Computed values

Compound  Symmetry  System  Theory  Result  lab value
Tl2GeO3  Aem2  -  r2SCAN  heat of formation -1.3 eV per atom  -
FeCo2Ga4  I4/mmm  (112) surface  r2SCAN  WF 4.5 eV  -
Cd4La2K3As3Se4  P-3m1  -  r2SCAN  calculated density 4.88 g/cm³; signed distance to the hull of all other phases (positive above) 1 meV/atom; E_coh per atom 3.32 eV per atom  -
Ir7Ta  P-6m2  -  r2SCAN  calculated density 21.77 g/cm³; signed distance to the hull of all other phases (positive above) 64 meV/atom; E_coh per atom 7.54 eV per atom; DOS(E_F) 0.90 per eV per atom  -
Zr2GeO6  C2/c  -  r2SCAN  shear modulus G 68 GPa; modulus of elasticity in tension 184 GPa  -
NbS2Cl2 (011)  C2/m  -  r2SCAN+D4  specific surface energy 0.2 J/m^2  -
AlRu4TiGe2  I4/mmm  -  r2SCAN  calculated density 9.57 g/cm³; signed distance to the hull of all other phases (positive above) 28 meV/atom; E_coh per atom 5.77 eV per atom; DOS(E_F) 0.34 per eV per atom  -
Ga3InS5  R32  -  r2SCAN+rVV10  bulk modulus B 30 GPa  -
chalcopyrite CuTlS2  I-42d  -  HSE06  calculated band-gap energy 0.2 eV  -
Zr2ScNaN4  R-3m  -  r2SCAN  heat of formation -1.7 eV per atom  -
MgNa2GeO4 (010)  Pc  -  r2SCAN  adsorption energy of intact H2 (r²SCAN) -0.14 eV  -
Ni2RuRe3O11F  Pmma  -  r2SCAN  shear modulus G 87 GPa; modulus of elasticity in tension 228 GPa  -
Ta2MgN4  Fd-3m  -  r2SCAN  net spin moment 0.0 μB/atom  -
GaYI  P-3m1  -  r2SCAN+D4  bulk modulus B 30 GPa  -
Mo3Ni2Na2O12  P212121  -  r2SCAN+U  volume 13 Å^3/atom  -
Sc4SbS3  P63/mmc  -  r2SCAN  heat of formation -1.8 eV per atom  -
Sc2C  P-3m1  -  r2SCAN  heat of formation -0.6 eV per atom  -
AlSr4Ba2SiO9F  I-4  -  an estimate of Ce³⁺'s light (r2SCAN+U ΔSCF and a learned potential's force constants)  Ce(III) luminescence Stokes shift (est.) 0.32 eV; estimated bandwidth of each component of the Ce³⁺ emission doublet at room temperature 229 meV  -
Zr10Hf2YC8O8  C2/m  interstitial helium  r2SCAN  excess volume of the cell with one added He atom over the pristine cell 2.4 Å3  -
TiMg19O20  Cmmm  -  r2SCAN  heat of formation -2.9 eV per atom  -
PbV2O7  P21  -  r2SCAN+U  bulk modulus B 30 GPa  -
antifluorite dipotassium monoxide  Fm-3m  -  r2SCAN  volume 21 Å^3/atom  volume = 22.22 Å³/atom (diffraction)
InCdBa2  Fm-3m  -  r2SCAN  bulk modulus B 24 GPa  -
CdCsAs  P4/nmm  -  r2SCAN+rVV10  calculated minimum direct energy gap 0.54 eV  -